Calculations on WNb₃Se₈ (Cm, no. 8) with r2SCAN+D4 yield a calculated band gap of 0.00 eV.
With HSE06, we obtain for wurtz-kesterite SnZnLi₂S₄ a calculated band gap of 3.38 eV. In the lab, it shows a band gap of 2.87 eV (powder, diffuse reflectance).
Calculations on OsMgO₄ (Cmmm, no. 65) with HSE06 yield a calculated band gap of 1.71 eV.
Calculations on VIn₃O₆ (Ia3̄, no. 206) with HSE06 yield a calculated band gap of 2.19 eV.
Calculations on Ti₂CaBaO₆ (Amm2, no. 38) with HSE06 yield a calculated band gap of 3.67 eV.
With r2SCAN+rVV10, we obtain for TbNbO4 (C2/c) (remark: 4f levels left out) a calculated band gap of 4.12 eV.
Calculations on SnK₂Se₂ (P2₁/c, no. 14) with HSE06 yield a calculated band gap of 1.71 eV.
Calculations on TaAg₂KSe₄ (Ama2, no. 40) with DD-RSH-CAM with spin-orbit coupling yield a calculated band gap of 3.08 eV.